Compound; Symmetry; System; measured; Method; Remark; Result
ordered PbZr0.5Ti0.5O3; No. 25; +2.25% biaxial strain parallel to (010); -; PBEsol; -; "strain energy 7.412 meV per atom; mean biaxial stress (tension positive) 3.653 GPa"
Al2YLaO6; No. 123; -; -; r2SCAN; -; calculated Eg 3.70 eV
Ti3CN2; No. 139; at the lattice parameters of Hf3CN2; -; r2SCAN+rVV10; -; density of states N(E) averaged over approximately EF ± 0.2 eV 0.435 states/eV per atom
InBNAs; No. 160; -; -; PBEsol; -; calculated Eg 0.00 eV
MnSb; No. 63; -; MnSb (P63/mmc): volume 21.57 Å³/atom (diffraction); PET-OMat-S (machine-learned potential); doubtful; volume per atom 20.1 Å³ per atom
Mg2SnGeO6; R3; +2% uniaxial strain along [11-20]; -; rigid-ion Morse (force field); -; volume per atom 10.8 Å³ per atom
perovskite SnCdO3; -; uniaxial strain ε = +1.5% along [010]; -; r2SCAN; -; "distance from cadmium to the furthest atom in its first coordination sphere 2.863 Å; strain averaged over the two transverse directions -0.395 %"
ordered Sn0.5Si0.5O2; No. 82; -; -; PBE0@PBE; -; calculated Eg 5.69 eV
Ba3BPO3; No. 194; -; -; HSE06@PBE; -; calculated direct band gap 2.519 eV
Cu2Co; No. 164; -; -; PET-OMat-S (machine-learned potential); without LO-TO splitting; highest-frequency Γ mode without LO–TO splitting 243 cm-1
ordered Mg1.5Cd0.5CoTe3; No. 6; -; -; SevenNet-l3i5 (machine-learned potential); -; volume per atom 30.6 Å³ per atom
PbSi3C2Ge2; No. 35; uniaxial strain ε = -3% along [001]; -; GFN1-xTB (tight binding); -; "density of states N(E) averaged over approximately EF ± 0.2 eV 0.279 states/eV per atom; strain energy 5.557 meV per atom; uniaxial stress (+ tensile, − compressive) -3.188 GPa"